Calculated properties

Rb2SnH5F (space group I4mm), +1.5% uniaxial strain along [100] by HSE06 hybrid DFT -> calculated smallest direct gap 3.227 eV, median energy of the optical transitions 8.934 eV, energy relative to the unstrained cell 0.176 meV/atom, uniaxial stress, positive in tension 0.263 GPa
trigonal elemental selenium (space group P3$_1$21), [11-20]–[0001] shear strain: +3% by HSE06+D3 -> calculated smallest direct gap 2.324 eV, hole mass (harmonic mean over directions) 0.479 m_e, median energy of the optical transitions 4.979 eV, energy relative to the unstrained cell 0.999 meV/atom, shear stress 0.368 GPa; vs experiment: unstrained Se (P3221): smallest direct gap = 1.95 eV (at an unstated temperature); unstrained Se (trigonal, P3121): hole mass = 1.4 m_e (density-of-states)
carbon dioxide (CO$_2$) (space group P4$_2$/mnm), external pressure of 0.5 GPa by SCAN+rVV10 -> calculated smallest direct gap 7.748 eV
triclinic Ga4S2SeTe (space group P1) by PBEsol0 -> calculated smallest direct gap 2.475 eV
MgHgSe$_2$ (space group R3m) by DFT (PBEsol) -> calculated smallest direct gap 0.212 eV
PbCd$_2$Se$_3$ (space group P3m1) by PBEsol+D3(BJ) -> calculated smallest direct gap 0.945 eV
MoW$_3$S$_8$ (space group Imm2), -1.5% axial strain in the [100] direction by r2SCAN+rVV10 -> calculated smallest direct gap 1.694 eV; vs experiment: Mo0.25W0.75S2 (alloy, P63/mmc): band gap = 2.27 eV (1 layer, 300 K, scanning tunnelling spectroscopy)
C9H8BrNO (space group P-1) by r2SCAN0 -> calculated smallest direct gap 5.027 eV
Hg$_3$Zn$_4$Te$_7$ (space group R3m), under biaxial strain of -3% in the (0001) plane by GW (G0W0@r2SCAN) -> calculated smallest direct gap 0.668 eV
C14H4S12 (space group P-1), -3% biaxial strain in the (001) plane, other dimensions held by HSE06+D3(BJ) -> calculated smallest direct gap 1.923 eV
ferroelectric lithium metatantalate (space group R3c) by GW (G0W0@PBE) -> calculated smallest direct gap 5.303 eV; vs experiment: smallest direct gap = 4.9 eV (298 K)
Ga$_5$AlP$_2$As$_4$ (space group Pmm2), [010]–[001] shear strain: +1.8% by HSE06@PBE -> calculated smallest direct gap 1.853 eV
Y2SSe2 (space group C2/m) by GW (G0W0@r2SCAN) -> calculated smallest direct gap 3.108 eV
PbHgSe$_2$ (space group Pnma) by mTASK -> calculated smallest direct gap 1.561 eV
Pb2CdS3 (space group I4/mmm), +1% biaxial strain in the (110) plane by rSCAN -> calculated smallest direct gap 1.293 eV
LaTlSeTe (space group P-6m2), under biaxial strain of -1.6% in the (0001) plane by vdW-DF-C09 -> calculated smallest direct gap 1.892 eV